First-principles data

## Cr3FeAl4 [P4/mmm]
HSE06 results
remark: not the ground state
magnetic moment per atom: 1.60 μB/atom

## SnPtS2TeSe [C2/m], uniaxial strain ε = +1.2% along [010]
r²SCAN+D3(BJ) results
remark: without LO-TO splitting
maximum zone-center phonon frequency (no LO-TO splitting): 312 1/cm

## Mn2FeAl [P4/mmm]
PBEsol+DMFT results
max. long-lived d moment (PM state): 1.880 Bohr magnetons
largest instantaneous d-shell magnetic moment: 2.615 Bohr magnetons

## SnPbGe2Si8 [P1]
HSE06 results
calculated electronic band gap: 0.70 eV

## LaH2Br [R-3m], at p = 6 GPa
LDA results
calculated electronic band gap: 2.11 eV

## Sr2Cu2HgO2Se2 [I4/mmm]
r2SCAN results
atomic volume: 18.8 A^3/atom

## CoNiVSi3 [I2_12_12_1]
MVS results
remark: doubtful: the gap is so narrow that the bands may be inverted
electron effective mass: 0.48 m0

## YAuAgAl [F-43m]
HSE06 results
atomic volume: 19.7 A^3/atom

## CaCrO4 [I4_1/amd], at p = 10 GPa
B3LYP results
calculated direct band gap: 3.876 eV

## Sr2ZnCd3Sn2Si2 [C2]
PET-OMat-S (machine-learned potential) results
E_form: -0.25 eV per atom

## Mg2Zn3S3Te2 [R3m], uniaxial strain ∥ [1-100]: +2%, transverse dimensions constant
AM05 results
calculated direct band gap: 0.675 eV

## CaNb2O6 [C2/m]
HSE06+BSE results
ground-state direct-exciton binding energy: 1.218 eV
spectral position of the lowest-energy bright exciton: 4.561 eV
n(589 nm) with excitonic effects: 2.071
measured: CaNb2O6 (Pbcn): refractive index = 2.19 (along c, immersion in S-Se melts)